Computed values

Cs2Ag2TiS4 (cesium silver titanium sulfide) [P4_2/mcm] by HSE -> calculated energy band gap 2.5 eV; vs experiment: band gap 2.44 eV (optical absorption)
beryllonite (NaBePO4) [P21/c] by HSE -> calculated energy band gap 7.6 eV
CdSiP2 chalcopyrite by GGA-PBEsol -> calculated energy band gap 1.2 eV; vs experiment: band gap 2.1 eV (chalcopyrite, 77 K, pseudodirect)
chalcopyrite ZnGeAs2 [I-42d], on the r2SCAN structure by HISS -> calculated energy band gap 1.4 eV; vs experiment: band gap 1.15 eV
Na7Co2O6 (sodium cobalt oxide) [C2/c], based on the r2SCAN crystal structure by HLE17 -> calculated energy band gap 0.0 eV
MnPS3 [C2/m], on the r2SCAN+rVV10 structure by PBE0 -> calculated energy band gap 3.7 eV; vs experiment: band gap 3.0 eV (monoclinic)
GaAs (gallium arsenide), based on the r2SCAN crystal structure by CAM-B3LYP -> calculated energy band gap 3.5 eV; vs experiment: band gap 1.42 eV (300 K, bulk)
beta-NaFeO2-type LiGaSe2, based on the r2SCAN crystal structure by HSE -> calculated energy band gap 3.2 eV; vs experiment: band gap 3.65 eV (single crystal, 298 K)
Zn3As2 [P42/nmc] by B3LYP -> calculated energy band gap 0.9 eV; vs experiment: Zn3As2 (phase not stated): band gap 0.9 eV
Ba2TbNbO6 (barium terbium niobium oxide) [I4/m] by r2SCANh (remark: 4f levels left out) -> calculated energy band gap 4.5 eV
weissbergite (TlSbS2) [P-1] by B3LYP (remark: it relaxed far from the starting structure) -> calculated energy band gap 2.6 eV; vs experiment: band gap 1.54 eV (300 K, indirect, electroabsorption)
tetragonal CsAuI3 perovskite [I4/mmm], on the r2SCAN+rVV10 structure by DD-r2SCANH (remark: without spin–orbit coupling, which may invert its bands) -> calculated energy band gap 0.8 eV; vs experiment: optical gap 1.31 eV (distorted perovskite, optical reflectivity)
RbCu2VS4 [Ama2], on the r2SCAN structure by PBE0 -> calculated energy band gap 2.9 eV; vs experiment: band gap 1.45 eV (optical measurement)
β-SrCN2 [R-3m], based on the r2SCAN crystal structure by HSE -> calculated energy band gap 4.4 eV
KSb5S8 [Pc] by GGA-PBEsol -> calculated energy band gap 1.3 eV; vs experiment: optical gap 1.82 eV (crystalline)
cubic ThO2 by PBE0 -> calculated energy band gap 6.9 eV; vs experiment: band gap 5.4 eV (fluorite (cubic), single crystal, spectroscopic ellipsometry)
calcium ferrite-type SrIn2O4 by revPBE -> calculated energy band gap 1.8 eV; vs experiment: band gap 3.8 eV (orthorhombic, powder, UV-vis diffuse reflectance)
MgS [F-43m], on the r2SCAN structure by DD-RSH-CAM -> calculated energy band gap 5.6 eV
CsCuS6 [P-1] by HSE06+D3 -> calculated energy band gap 1.9 eV; vs experiment: band gap 2.2 eV
spinel ZnFe2O4, r2SCAN+U relaxed structure by B3LYP -> calculated energy band gap 2.8 eV; vs experiment: band gap 1.9 eV (spinel)
half-Heusler TiCoSb [F-43m] by r2SCAN+rVV10, corrected for spin-orbit coupling -> calculated energy band gap 1.2 eV
CsHoZnTe3 [Cmcm] by r2SCANh (remark: 4f levels left out) -> calculated energy band gap 2.3 eV; vs experiment: band gap 2.12 eV (orthorhombic, approximate)
orthorhombic SrZrO3 [Pnma], based on the r2SCAN crystal structure by QSGW -> calculated energy band gap 7.1 eV
NaYbP2S6 [P-1], based on the r2SCAN crystal structure by HISS -> calculated energy band gap 2.0 eV
AlSb (aluminum antimonide) by GGA-PBE -> calculated energy band gap 1.2 eV; vs experiment: band gap 1.6 eV (sphalerite, 298 K)
ferberite (FeWO4) [P2/c] by vdW-DF3-opt2 -> calculated energy band gap 0.0 eV
scheelite-type BaMoO4 [I41/a] by HSE -> calculated energy band gap 5.7 eV; vs experiment: optical gap 4.43 eV (at an unstated temperature, by optical absorption, on a single crystal)
Bi4Si3O12 [I-43d] by r2SCANh -> calculated energy band gap 5.3 eV; vs experiment: optical gap 4.35 eV (single crystal, transmission cut-off wavelength)
zircon-type LuVO4, based on the r2SCAN crystal structure by r2SCAN0 -> calculated energy band gap 5.5 eV; vs experiment: band gap 3.8 eV (single crystal)
gahnite (ZnAl2O4) by HSE -> calculated energy band gap 6.0 eV
SrIn2As2 (strontium indium arsenide) [P6_3/mmc] by HSEsol -> calculated energy band gap 0.2 eV
Ag3CuS2 (silver copper sulfide) [I4_1/amd], based on the r2SCAN crystal structure by PBE0 -> calculated energy band gap 1.6 eV; vs experiment: optical gap 1.05 eV (jalpaite, I41/amd, optical reflectance)